cubic SrTiO3 (space group Pm-3m) by GGA-PBE => average volume per atom 12.3 Å^3/atom [experiment: volume = 11.91 Å³/atom (diffraction)]
stannite Cu2ZnGeTe4 by GGA-PBEsol => average volume per atom 26.6 Å^3/atom
Li4MnCo3O8 (space group R-3m, #166), ε_biax = -2% in the (0001) plane by GGA-PBE => average volume per atom 8.1 Å^3/atom
ZrSi2O6 (space group C222, #21), ε_biax = -3% in the (100) plane by PET-OMAD-S (machine-learned potential) => average volume per atom 16.6 Å^3/atom
Al2AsSb (space group P3m1, #156) by r²SCAN => average volume per atom 26.1 Å^3/atom
WSiC2 (space group P3m1, #156), ε_biax = -0.75% in the (0001) plane by GGA-PBEsol => average volume per atom 11.3 Å^3/atom
MgCdCu2O4 (space group Pm, #6), ordered Pm structure with 62% unlike-atom pairs by PET-OMat-S (machine-learned potential) => average volume per atom 12.8 Å^3/atom
Sb2Ti2O7 (space group Fd-3m, #227) by r²SCAN => average volume per atom 12.0 Å^3/atom
Au2InAs (space group Pmn2_1, #31) by PET-OMat-S (machine-learned potential) => average volume per atom 21.2 Å^3/atom
GaAlO3 (space group R-3, #148), pressurized to 12 GPa by DFT-LDA => average volume per atom 8.5 Å^3/atom
CdZn4Se5 (space group R3m, #160), ε_biax = -0.5% in the (0001) plane by GGA-PBEsol => average volume per atom 23.3 Å^3/atom
Ni4GeSi3 (space group P2_1, #4) by GGA-PBE => average volume per atom 12.6 Å^3/atom
HfTaSi2 (space group Immm, #71) by GGA-PBE => average volume per atom 16.7 Å^3/atom
InNbS4 (space group I-4) by PBE+D3(BJ) => average volume per atom 25.7 Å^3/atom
TaCu (space group Pm-3m, #221), initial structure: P4/mmm by ADP (force field) => average volume per atom 16.0 Å^3/atom
cubic Sr2Si (space group Fm-3m) by GGA-PBE => average volume per atom 37.1 Å^3/atom [experiment: Sr2Si (Pnma): volume = 33.35 Å³/atom (diffraction)]
NaSb (space group Fm-3m, #225) by PET-OMat-S (machine-learned potential) => average volume per atom 31.0 Å^3/atom [experiment: NaSb (P21/c): volume = 29.80 Å³/atom (diffraction)]
GaB2Al3P6 (space group P31m) by PET-OMat-S (machine-learned potential) => average volume per atom 17.5 Å^3/atom
PtMoS4 (space group P-3m1, #164) by rev-vdW-DF2 => average volume per atom 18.3 Å^3/atom
zinc sulfide (ZnS) (space group P6_3mc, #186), uniaxial strain ε = -0.75% along [0001] by GGA-PBEsol => average volume per atom 19.2 Å^3/atom [experiment: unstrained ZnS (16-layer polytype, P63mc): volume = 19.78 Å³/atom (diffraction)]
cubic GeTe (space group Fm-3m) by rev-vdW-DF2 => average volume per atom 26.8 Å^3/atom [experiment: volume = 26.81 Å³/atom (diffraction)]
rock-salt indium antimonide (space group Fm-3m, #225) by GGA-PBEsol => average volume per atom 27.5 Å^3/atom [experiment: InSb (F-43m): volume = 34.12 Å³/atom (diffraction)]
Mn2CoPt (space group P4/mmm, #123) by SevenNet-l3i5 (machine-learned potential) => average volume per atom 13.7 Å^3/atom
CSi2 (space group P3m1, #156) by MACE-MPA-0 (machine-learned potential) => average volume per atom 12.6 Å^3/atom
TaCr2 (space group P63/mmc) by SevenNet-l3i5 (machine-learned potential) => average volume per atom 13.9 Å^3/atom [experiment: volume = 14.11 Å³/atom (diffraction)]
Fe3PtNi8 (space group Pmmm, #47), ε_biax = +3% in the (001) plane by EAM (force field) => average volume per atom 11.3 Å^3/atom
Nb2TiRe (space group P2/m, #10), ε_biax = +2.4% in the (001) plane by PW91 => average volume per atom 17.2 Å^3/atom
vacancy-ordered double perovskite rubidium hexaiodoplatinate, ε_biax = +3% in the (001) plane by PET-MAD-S 1.6+D3(BJ) (machine-learned potential) => average volume per atom 39.3 Å^3/atom [experiment: unstrained Rb2PtI6 (Fm-3m): volume = 39.20 Å³/atom (diffraction)]
Ge5Si3 (space group R3m, #160), uniaxial strain ε = +0.75% along [0001] by GFN1-xTB (tight binding) => average volume per atom 23.6 Å^3/atom
sillimanite (Al2SiO5) by MACE-MPA-0 (machine-learned potential) => average volume per atom 10.7 Å^3/atom [experiment: volume = 10.38 Å³/atom (298 K, diffraction)]
Si2CSn (space group Pmm2, #25) by optB88-vdW => average volume per atom 17.9 Å^3/atom
GaAl3O6 (space group R32, #155), ordered R32 structure with 38% unlike-atom pairs by GGA-PBE => average volume per atom 9.1 Å^3/atom